First-principles data

DFT (PBEsol) predicts that platinum(II) sulfide (PtS) (space group P4$_2$/mmc) has a Hill shear modulus of 33.78 GPa, a polycrystalline Young's modulus (Hill) of 94.24 GPa, an elastic constant C$_{11}$ of 211.2 GPa, an elastic constant C$_{12}$ of 66.22 GPa and an elastic constant C$_{13}$ of 139.8 GPa.
DFT (PBEsol) predicts that Al$_2$Sc$_6$O (space group Fm$\bar{3}$m) (remark: without LO-TO splitting) has a highest optical phonon frequency at Γ of 456 cm⁻¹.
hybrid DFT (HSE06) predicts that PtAuWV (space group Pmmm) has a ΔH$_f$ of 0.0 eV/atom.
DFT (PBEsol) predicts that GaLiPdBa (space group R3m) has a ΔH$_f$ of -0.5 eV/atom.
rSCAN gives CSi3 (space group R3m) a density of states within about 0.2 eV of the Fermi energy of 0.155 states/eV per atom and an average v$_F$ of 6.618 10⁵ m/s.
DFT (r2SCAN) predicts that CsMg4PAs2 (space group P4/mmm) has a softest optical mode frequency at q = 0 (negative if unstable) of 41.72 cm⁻¹, a one-third of the trace of the high-frequency dielectric tensor of 6.223 and a directionally averaged long-wavelength refractive index of 2.494.
Measurements on AlN (P63mc) find a volume of 10.43 Å³/atom (diffraction). hybrid DFT (HSE06) gives aluminum nitride (AlN) a volume per atom of 10 Å³/atom.
DFT (PBEsol) gives RhSn (space group P63/mmc) (on the lattice of RhBi) a calculated energy gap of 0.0 eV.
DFT (r2SCAN) predicts that AgPdY$_2$ (space group P4/mmm) (-1% equibiaxial strain in (110)) (remark: doubtful) has a density of states within about 0.2 eV of the Fermi energy of 0.722 states/eV per atom and an average v$_F$ of 5.191 10⁵ m/s.
DFT (PBEsol) gives Al$_4$NP$_2$As (space group Pmm2) (ε_[001] = -1%, uniaxial) a volume per atom of 18 Å³/atom.
DFT (r2SCAN) predicts that CoRhReSi (space group F$\bar{4}$3m) (remark: without LO-TO splitting) has a highest optical phonon frequency at Γ of 235 cm⁻¹.
MACE-MPA-0 (machine-learned potential) predicts that Cu$_3$Pt$_2$Y (space group Imm2) has a Hill shear modulus of 48.91 GPa, a polycrystalline Young's modulus (Hill) of 130.1 GPa, a Hill-averaged Poisson ratio of 0.330, a longitudinal wave speed c$_L$ in a polycrystal of 4.109 km s⁻¹, a transverse acoustic velocity v$_T$ in polycrystalline form of 2.071 km s⁻¹ and an elastic Debye temperature θ$_D$ of 272.9 K.
DFT (PBEsol) predicts that Ag$_2$Y (space group I4/mmm) has a softest optical mode frequency at q = 0 (negative if unstable) of 108.8 cm⁻¹, a phonon-limited in-plane resistivity ρ$_{ab}$ at 300 K of 10.24 uOhm cm, a c-axis ρ$_e$-ph at 300 K of 11.56 uOhm cm, an electron-phonon coupling constant λ of 0.181 and an electronic mean free path ℓ at 300 K of 16.04 nm.
DFT (PBEsol) predicts that Pt$_5$TiP (space group P4/mmm) has an electrical resistivity at 300 K of 61 uOhm cm.
PET-OMat-S (machine-learned potential) gives InCoPtSc (space group F$\bar{4}$3m) a volume per atom of 17 Å³/atom.
DFT-LDA gives Zn$_2$HgMgSe$_4$ (space group P3m1) a ΔH$_f$ of -0.7 eV/atom.
DFT (r2SCAN) predicts that Cd$_2$AgCuBa$_2$S$_5$ (space group Cm) (+2.25% equibiaxial strain in (001)) has a softest optical mode frequency at q = 0 (negative if unstable) of 41.62 cm⁻¹.
DFT (PBEsol) predicts that Au$_8$WMo (space group Cmmm) has a bulk modulus B of 199 GPa.
DFT (r2SCAN) predicts that MoLuO$_4$Br (space group P$\bar{1}$) (ε_[001] = -0.8%, uniaxial) has a softest optical mode frequency at q = 0 (negative if unstable) of 47.48 cm⁻¹.
hybrid DFT (HSE06) gives Ga2AlPAs2 (space group I-4m2) (-0.8% biaxial strain in the (001) plane) a calculated min. direct gap of 2.300 eV.
r²SCAN+D3(BJ)-ATM predicts that AlYGe (space group P$\bar{6}$m2) has a density of states within about 0.2 eV of the Fermi energy of 0.163 states/eV per atom, an average v$_F$ of 4.253 10⁵ m/s, a direction-averaged Drude plasma frequency of 2.255 eV, a c-axis Drude plasma frequency of 2.247 eV, a directionally averaged resistivity–mean free path product of 51.76 10⁻¹⁶ Ω m² and an in-plane ρ$_0$ × λ (⊥ c) of 52.78 10⁻¹⁶ Ω m².
rVV10 gives MnCa$_2$O$_2$Cl$_2$ (space group I4/mmm) a magnetization M of 0.5 Bohr magnetons per atom.
HLE17 gives AlAuHf (space group F$\bar{4}$3m) (+1% equibiaxial strain in (001), other strain components zero) a calculated min. direct gap of 0.407 eV.
DFT (r2SCAN) predicts that Ga$_2$AlAu$_3$O$_6$ (space group C2/m) has a volume per atom of 12 Å³/atom.
r²SCAN+rVV10 gives Fe$_2$LaSrO$_6$ (space group Fm$\bar{3}$m) a density of states within about 0.4 eV of the Fermi energy of 0.239 states/eV per atom, a spin polarization near the Fermi level of -19.57 % and a maximum spin magnetic moment on a single atom of 3.432 μB.
AM05 predicts that RuTi$_5$ (space group P4/mmm) has a ΔH$_f$ of -0.2 eV/atom.
In the lab, unstrained CoSi2 (Fm-3m) shows a volume of 12.87 Å³/atom (diffraction). DFT (PBEsol) predicts that fluorite-type cobalt disilicide (space group Fm$\bar{3}$m) (+1% equibiaxial strain in (111)) has a volume per atom of 13 Å³/atom.
rSCAN predicts that AgScTe$_2$ (space group P$\bar{4}$2$_1$m) (remark: doubtful: it includes the strain energy of another functional's geometry) has a ΔH$_f$ of -0.9 eV/atom.
DFT (r2SCAN) gives YAu2AgGa2 (space group P-3m1) a volume per atom of 19 Å³/atom.
DFT (r2SCAN) gives Ga$_2$In$_2$S$_2$TeSe (space group Pm) (remark: doubtful: it relaxed to a cell whose proportions differ from the given one's by over 8%) a calculated energy gap of 1.8 eV.
DFT (r2SCAN) predicts that OsNaCsO$_4$ (space group I$\bar{4}$) (-0.5% equibiaxial strain in (100)) has a static k value of 4.
DFT (PBEsol) predicts that Sn$_2$CdZnP$_3$As (space group P1) (+2% equibiaxial strain in (001)) has a softest optical mode frequency at q = 0 (negative if unstable) of 62.05 cm⁻¹.